Cs4ClF3 (Pm-3m) / PET-OMAD-S (machine-learned potential) (remark: doubtful: the cell and its end members may not have kept one structure) / alloy formation enthalpy from the Fm-3m parent compounds CsF and CsCl: 84.29 meV/atom
Al3PAs2 (I-4m2) / DFT-LDA / calculated direct band gap: 1.685 eV
zinc-blende AlP (F-43m), +1.6% biaxial strain in the (110) plane, other dimensions held / DFT (PBEsol) / average nearest-neighbour interatomic distance: 2.389 Å / distance from phosphorus to the closest atom in its first coordination shell: 2.389 Å / maximum first-shell bond length around phosphorus: 2.400 Å
MoIr (P-3m1) / r2SCAN meta-GGA / DOS near EF (about ±0.2 eV): 0.724 states/eV per atom / mean Fermi velocity ⟨vF⟩: 5.212 10⁵ m/s / Drude ħω_p (rms average over x, y and z): 6.636 eV / Drude plasma frequency for light polarized in the basal plane: 7.343 eV / c-axis Drude plasma frequency: 4.925 eV / directionally averaged resistivity–mean free path product: 7.110 10⁻¹⁶ Ω m²
TiP2 (P6/mmm) / WC / DOS near EF (about ±0.2 eV): 0.768 states/eV per atom / mean Fermi velocity ⟨vF⟩: 5.098 10⁵ m/s
LaIrSi3 (I4mm) / DFT (PBEsol) / bulk resistivity × MFP, c direction: 18.93 10⁻¹⁶ Ω m²
RbKMg2F6 (Fm-3m) / DFT (PBEsol) / CBM effective mass: 0.49 m_0
δ-Al3Ni2 (P-3m1), +2% uniaxial strain along [0001] / DFT (PBEsol) / volume: 13.7 Å^3/atom
GeS (P-6m2) / revTPSS / DOS near EF (about ±0.2 eV): 0.276 states/eV per atom / mean Fermi velocity ⟨vF⟩: 8.302 10⁵ m/s
InB3P4 (P-43m) / BLYP (remark: doubtful: the gap is so narrow that the bands may be inverted) / reciprocal of the direction-averaged inverse hole effective mass: 0.285 m_0
Cu2Al3 (P-3m1) / DFT (PBEsol) / ρ: 4.769 g/cc / average nearest-neighbour interatomic distance: 2.456 Å / unit-cell parameter a: 4.097 Å / lattice parameter c: 4.984 Å / avg. NN distance at the Cu site (11 neighbors): 2.604 Å; vs experiment: a = 4.106, c = 5.094 Å (τ3)
Si4GeC3 (P-43m) / PET-OMAD-S (machine-learned potential) / polycrystalline longitudinal sound velocity: 9.073 km s⁻¹ / vt (polycrystal): 5.378 km s⁻¹ / θD from elastic constants: 761.1 K
zinc-blende BP, P = 5 GPa / GFN1-xTB (tight binding) / volume: 11.6 Å^3/atom; vs experiment: BP (F-43m) at ambient pressure: volume 11.68 Å³/atom (diffraction)
NaPb3 (Pm-3m) / PBE+D3(BJ) / DOS near EF (about ±0.2 eV): 0.501 states/eV per atom
CdZn2Se3 (I-4m2) / DFT (PBEsol) / E_form: -0.62 eV/atom
PdTe2 (P-3m1), ε_biax = +2.4% in the (0001) plane / DFT (PBE) (remark: without LO-TO splitting) / highest phonon wavenumber at q = 0 (without LO–TO splitting): 167 1/cm
ordered Hf0.5Ti0.5Ge (P4/mmm) / DFT (PBEsol) / ρ: 8.464 g/cc / average nearest-neighbour interatomic distance: 2.630 Å / unit-cell parameter a: 3.723 Å / lattice parameter c: 5.260 Å / avg. NN distance at the Ge site (6 neighbors): 2.632 Å
BaAlGeH (P3m1), P = 8 GPa / PBEsol on HSE06 bands + spin-orbit coupling / mean mobility of electrons over crystal directions at 300 K: 315.7 cm²/Vs / basal-plane component of the electron mobility tensor at 300 K: 390.9 cm²/Vs / c-axis electron mobility μn (300 K): 165.3 cm²/Vs / orientation-averaged mobility of holes at 300 K: 335.9 cm²/Vs / 300 K ab-plane hole mobility μh: 422.4 cm²/Vs / c-axis hole mobility at 300 K: 162.7 cm²/Vs
cubic CdTe, under uniaxial strain of +2.4% in the [110] direction / MACE-MPA-0 (machine-learned potential) / E(ε) − E(0): 2.100 meV/atom / uniaxial stress σ (positive in tension): 0.762 GPa
cubic TiO2 (Fm-3m) / DFT (PBEsol) / E_form: -2.90 eV/atom; vs experiment: TiO2 (phase not stated): formation enthalpy -944.7 kJ/mol (298 K)
AuPd2In (P-3m1), in the AuAg2In lattice / LDA+SOC / DOS near EF (about ±0.2 eV): 0.540 states/eV per atom
TiNiSi (F-43m) / DFT (PBEsol) (remark: doubtful) / average high-frequency dielectric constant: 21.30 / κl,avg (300 K): 36.75 W m⁻¹ K⁻¹ / isotropic average of the lattice thermal conductivity tensor at 300 K in the absence of isotopic disorder: 42.05 W m⁻¹ K⁻¹ / zero-frequency electronic refractive index (directional average): 4.615
TaMo3 (P4/mmm) / DFT (PBEsol) / bulk resistivity × MFP, c direction: 7.126 10⁻¹⁶ Ω m²
SrCdSi (P-6m2) / DFT (PBEsol) / DOS near EF (about ±0.2 eV): 0.427 states/eV per atom / mean Fermi velocity ⟨vF⟩: 4.334 10⁵ m/s / GH: 30.10 GPa / Young's modulus E in the Hill approximation: 74.61 GPa / second-order elastic constant C11: 113.1 GPa / second-order elastic constant C12: 39.19 GPa
L12 ScPd3 / PET-OMAD-S (machine-learned potential) / GH: 62.13 GPa / Young's modulus E in the Hill approximation: 163.3 GPa / second-order elastic constant C11: 200.9 GPa / second-order elastic constant C12: 119.7 GPa / second-order elastic constant C44: 82.62 GPa / VRH Poisson's ratio: 0.315
LaPd2 (P6/mmm) / r2SCAN+SOC / calculated E_gap: 0.00 eV
Ga2Cu (P-3m1) / WC / volume: 14.9 Å^3/atom; vs experiment: Ga2Cu (P4/mmm): volume 15.59 Å³/atom (diffraction)
MoGeSi (I4mm) / PET-OMAD-S (machine-learned potential) / lowest zone-center optical phonon frequency (negative if imaginary): 200.2 1/cm
ordered Mg0.5Zn0.5O (P4/mmm), ε_biax = +1.2% in the (001) plane / AM05 / CBM effective mass: 0.23 m_0
body-centered cubic Nb / DFT (PBEsol) / volume: 17.5 Å^3/atom; vs experiment: volume 18.56 Å³/atom (diffraction)
orthorhombic FeS2 / DFT (PBE) / volume: 13.7 Å^3/atom; vs experiment: volume 13.61 Å³/atom (diffraction)
LaCuSb2 (P4/nmm), in the LaAgSb2 lattice / DFT (PBEsol) (remark: doubtful: the k-mesh, or the interpolation on it, may be too coarse) / DOS near EF (about ±0.2 eV): 0.275 states/eV per atom